Calculated properties

Formula & Symmetry & System & Method & Remark & Result & expt. \\
\hline
vanadium(III) oxychloride & Pmmn & at a (001) biaxial strain of +1.5% & rVV10 & - & maximum spin magnetic moment on a single atom 1.509 μ_B & VOCl (Pmmn): ordered moment = 1.3 μB (for V, roughly, at 2 K, by neutron diffraction, on a powder) \\
InY$_3$P$_3$N & P4/mmm & - & PBEsol & doubtful: the cell and its end members may not have kept one structure & ΔE$_{mix}$ vs. Pm$\bar{3}$m Y$_3$InN$_4$ and Pm$\bar{3}$m Y$_3$InP$_4$ 224.9 meV atom⁻¹ & - \\
Ga$_2$La & P6/mmm & - & LDA & - & density of states within about 0.2 eV of the Fermi energy 0.559 states/eV per atom; average band velocity magnitude at E$_F$ 4.616 10⁵ m/s & - \\
BiSbTe$_3$ & P2$_1$/m & 2D sheet, 2 layers thick & PBE0@PBE & - & conduction band minimum below the vacuum level 3.97 eV & - \\
Cd$_5$Se$_2$Te$_3$ & I$\bar{4}$m2 & (100) surface, 9.0 Å thick film & PBEsol & - & theoretical minimum direct band gap 1.250 eV & - \\
Zn$_3$Cd$_3$Se$_3$TeS$_2$ & Cm & - & Stillinger-Weber (force field) & - & Hill shear modulus 33.14 GPa; aggregate Young's modulus Y (VRH) 85.12 GPa; highest Γ-point phonon frequency of the simulation cell 418.6 cm^-1; ΔE$_{mix}$ vs. R3m CdZnSeTe and R3m CdZnSeS -1.441 meV atom⁻¹ & - \\
tetragonal WSi2 & I4/mmm & (001) surface, 3.9 Å film & rev-vdW-DF2 & doubtful: it includes the strain energy of another functional's geometry & surface energy per unit area 2.60 J/m^2 & - \\
Co3Cu & I4/mmm & (100) surface, 3.5 Å film & revPBE & - & density of states within about 0.2 eV of the Fermi energy 1.194 states/eV per atom; spin polarisation near the Fermi level -69.58 %; maximum spin magnetic moment on a single atom 1.793 μ_B & - \\
Cd2AsCl & R3m & (11-20) surface, 4.4 Å film & PBEsol & - & theoretical VBM–CBM gap 1.87 eV & - \\
Cd$_2$SSe & Pmc2$_1$ & (010) surface, 7.3 Å thick film & PBEsol & - & surface energy per unit area 0.31 J/m^2 & - \\
MoSiC$_2$ & P3m1 & (11$\bar{2}$0) surface, 9.4 Å thick film & vdW-DF & - & density of states within about 0.2 eV of the Fermi energy 0.405 states/eV per atom & - \\
In$_2$HfN$_3$ & Immm & - & PBEsol & - & cell volume per atom 13.0 A^3/atom & - \\
lithium gallate & Pna2$_1$ & (100) surface, 10.8 Å thick film & PBEsol & - & theoretical VBM–CBM gap 1.98 eV & bulk LiGaO2 (Pna21): band gap = 5.2 eV \\
GaInCu$_2$Te$_4$ & I$\bar{4}$ & Sn$_{Ga}$ center, 1 out of 4 & PBE & - & theoretical energy separation between the highest filled and lowest empty states 0.000 eV & - \\
In4AlP5 & Imm2 & (100) surface, 8.3 Å film & PBE+D3 & - & VBM depth below vacuum 5.28 eV & - \\
SnBaS$_2$ & P2$_1$/c & - & r2SCAN & - & cell length a 6.142 Å; b 12.30 Å; cell parameter along the c axis 6.302 Å; ρ 4.494 g/cm3; nearest-neighbor distance averaged over all atoms 2.707 Å; cell angle beta (conventional cell) 96.49 degrees & a = 6.092, b = 12.162, c = 6.246 Å (monoclinic, P21/c setting, powder XRD, on the paper's own axes), density = 4.6298 g/cm³ (monoclinic, X-ray density) \\
TiSiC$_2$ & P3m1 & vanadium at the Ti position (site 2 of 3), 1 out of 12 & PBEsol & - & substitution energy 0.69 eV & - \\
CuAl2-type NiTa$_2$ & - & Zn$_{Ni}$ center, 1 out of 8 & PBEsol & - & cell length a 6.187 Å; cell parameter along the c axis 4.808 Å; average distance from the impurity site to the 10 nearest atoms 2.613 Å; relative change in volume per atom 0.808 % & - \\
B2 RhSc & - & V$_{Rh}^{0}$ center, 32-atom supercell, Rh-rich conditions & MACE-MPA-0 (machine-learned potential) & - & E$_f$ 2.36 eV & - \\
Cd$_5$S$_4$Se & Imm2 & - & Stillinger-Weber (force field) & - & cell volume per atom 25.4 A^3/atom & - \\
Ga$_2$C$_3$N$_6$ & R$\bar{3}$c & - & PBEsol & - & static relative permittivity 12.3 & - \\
Mg2GeSiN4 & Pc & - & PBEsol & - & orientationally averaged effective hole mass (harmonic average) 1.633 m₀ & - \\
CoPt2NiSi4 & Pm & Ag substituting for Pt (next to 2 Co, 2 Pt and 6 Si), under +0.5% of biaxial strain in the (001) plane (on the ordered crystal's own axes), 12.5% Ag & rev-vdW-DF2 & - & density of states within about 0.4 eV of the Fermi energy 0.289 states/eV per atom & - \\
SnSi$_3$O$_8$ & Cmmm & Sb$_{Si}$ center (site 2 of 2), 1 out of 6 & PBEsol & - & theoretical maximum bandgap in the neighbourhood of the Fermi energy 1.380 eV; theoretical energy separation between the highest filled and lowest empty states 0.000 eV & - \\
lanthanum gallate & I4/mcm & - & MACE-MPA-0 (machine-learned potential) & - & cell volume per atom 12.1 A^3/atom & LaGaO3 (Pnma): volume = 11.74 Å³/atom (diffraction) \\
TaZr & Cmmm & (010) surface, 14.3 Å thick film & r²SCAN+D3(BJ)-ATM+SOC & - & theoretical VBM–CBM gap 0.00 eV & - \\
tetragonal rutile tin dioxide & - & V$_{Sn}^{0}$ center, 24-atom supercell, O-rich conditions & r2SCAN & doubtful: it includes the strain energy of another functional's geometry & E$_f$ 7.58 eV & - \\
CsCl-type LaHg & Pm-3m & neutral Hg vacancy, 32-atom cell, Hg-rich & PBE & - & E$_f$ 1.52 eV & - \\
rock-salt lead selenide & Fm$\bar{3}$m & (110) surface, 8.7 Å thick film & LDA & - & surface energy per unit area 0.45 J/m^2 & - \\
strontium gallium tantalate & I4/m & (100) surface, 11.1 Å thick film & HSE03 & - & VBM depth below vacuum 6.71 eV & - \\
ZnMg$_3$S$_4$ & P4/mmm & (110) surface, 10.2 Å thick film & RPBE & - & conduction band minimum below the vacuum level 3.20 eV & - \\
HfZrSe4 & C2/m & sheet, 1 layer & HSE06@PBE & - & theoretical VBM–CBM gap 1.19 eV & - \\